LDA run on orthorhombic CGe4Si4Sn(100) surface (No. 44), d_slab = 5.7 Å (remark: doubtful: it includes the strain energy of another functional's geometry) finished: surface energy σ = 1.05 J/m2
PET-OMAD-S (machine-learned potential) run on rhombohedral B2NP(11-20) surface (No. 160), d_slab = 8.7 Å finished: surface energy σ = 0.71 J/m2
r2SCAN run on Sn3SSe5, Bi substituting for Se (site 4 of 5) in a sheet, 1 in 15 finished: cell length a = 3.812 Å, lattice constant b = 19.83 Å, vertical distance between the top and bottom atoms = 3.623 Å, average distance from the impurity site to the 3 nearest atoms = 2.992 Å, change in the in-plane area per atom = 0.305 %
PBE+D3(BJ) run on monoclinic As4I3P3 (No. 8), nanosheet, layer number N = 1 finished: ΔHf = 0.23 eV/atom
PBE+D3 run on trigonal AlB2P3(11-20) surface (No. 156), d_slab = 5.1 Å finished: work function φ = 5.31 eV
SevenNet-l3i5 (machine-learned potential) run on trigonal Cd3SSeTe (No. 156), neutral Cd-site vacancy (next to 3 S and 1 Te), 36-atom host supercell, chemical potentials taken from the elemental phases finished: energy of formation = 2.26 eV
PBEsol run on rhombohedral AlGa2InO6 (No. 146) finished: computed largest energy gap near the Fermi level = 2.639 eV, computed electronic gap between occupied and empty levels = 2.639 eV
PBEsol run on Th3Au4 (R-3), neutral Au interstitial, 28-atom cell finished: DOS near EF (about ±0.4 eV) = 0.818 states/eV per atom
PBEsol run on monoclinic GeO8SiTi2 (No. 5) finished: orientationally averaged electronic relative permittivity εr,∞ = 2.695, polarization-averaged long-wavelength refractive index = 1.641
SevenNet-0 (machine-learned potential) run on rhombohedral CuNa5Sb2 (No. 166) finished: average volume per atom = 26.4 A^3/atom
SCAN run on cubic AlN(110) surface (No. 216), d_slab = 10.9 Å (remark: doubtful: it includes the strain energy of another functional's geometry) finished: surface energy σ = 2.50 J/m2
HSE06@PBE run on MoS8W3, nanosheet finished: ionization energy = 5.92 eV
LDA run on monoclinic NbS3SeW (No. 8), nanosheet, layer number N = 1 finished: DOS near EF (about ±0.2 eV) = 0.461 states/eV per atom
PBE+D3(BJ) run on AgP2BiSe6 (R-3) finished: computed electronic band gap = 1.20 eV [experiment: band gap 1.4 eV (powder, 295 K, diffuse reflectance)]
rev-vdW-DF2 run on orthorhombic BGaN4Sc2 (No. 39) (remark: doubtful: it includes the strain energy of another functional's geometry) finished: ΔHf = -1.28 eV/atom
PBEsol run on In2NP (R3m) finished: cell length a = 3.818 Å, c-axis length = 19.15 Å, D_calc = 5.658 g/cc, nearest-neighbor distance averaged over all atoms = 2.267 Å, shortest interatomic distance d_min = 2.163 Å
r2SCAN run on trigonal CdMgO6Zn4 (No. 156), neutral Zn-site vacancy (site 3 of 4), supercell of 36 atoms finished: mean outward displacement of first-shell atoms from the defect site = 0.325 Å, maximum change in position of a host atom = 0.353 Å
PBEsol run on Cd4HgS5 (R3m) finished: average volume per atom = 24.9 A^3/atom
PBEsol run on tetragonal NaSbZn(100) surface (No. 129), d_slab = 8.8 Å finished: surface energy σ = 0.41 J/m2
rev-vdW-DF2 run on orthorhombic MoO6W (No. 31), nanosheet, 2-layer slab finished: hole effective mass mh* harmonically averaged over directions = 1.213 m_e
PBE run on BiSSbTe2, nanosheet finished: conduction band minimum below the vacuum level = 4.42 eV
PBE run on orthorhombic HgMg2SeTe2(100) surface (No. 44), d_slab = 4.5 Å finished: ionization energy = 5.54 eV
LDA (VWN) run on cubic CuNi (No. 221) finished: DOS near EF (about ±0.4 eV) = 0.995 states/eV per atom, spin polarisation near the Fermi level = -13.87 %, maximum site-projected spin moment = 0.102 Bohr magnetons
MACE-MPA-0 (machine-learned potential) run on CoAl (P-6m2) finished: average volume per atom = 12.1 A^3/atom